First-principles data

With HSEsol, we obtain for CsHgSe3Y (Cmcm, no. 63) a volume of 30.6 Å³/atom. Experimentally, it has a volume of 30.65 Å³/atom (153 K, diffraction).